DFT results

Mn2Ni3Si (P63/mmc) by r²SCAN → B0 168 GPa
TaRh₃Al₂ (#123) by r²SCAN → B0 232 GPa
Sr₃SbO (#221) by r²SCAN → B0 49 GPa
CrFeSn₄ (#97) by r²SCAN → B0 72 GPa
WPt (#166) by r²SCAN → B0 309 GPa
ordered ZrGe₀.₅Si₀.₅Te (#115) by r²SCAN → B0 41 GPa
L10 CuAu (#123) by r²SCAN → B0 158 GPa [lab value: CuAu (alloy, Fm-3m): bulk modulus 163 GPa ((C11+2C12)/3 from measured elastic constants)]
CsCl-type CaPd (#221) by r²SCAN → B0 61 GPa
DyAl₃C₃ (#160) by r2SCAN+rVV10 → B0 167 GPa
Ca₂SnTe₃ (#164) by r2SCAN+rVV10 → B0 43 GPa
AuRhS₂ (#194) by r2SCAN+rVV10 → B0 121 GPa
Ta4Mo3Te14 (P-62c) by r2SCAN+rVV10 → B0 34 GPa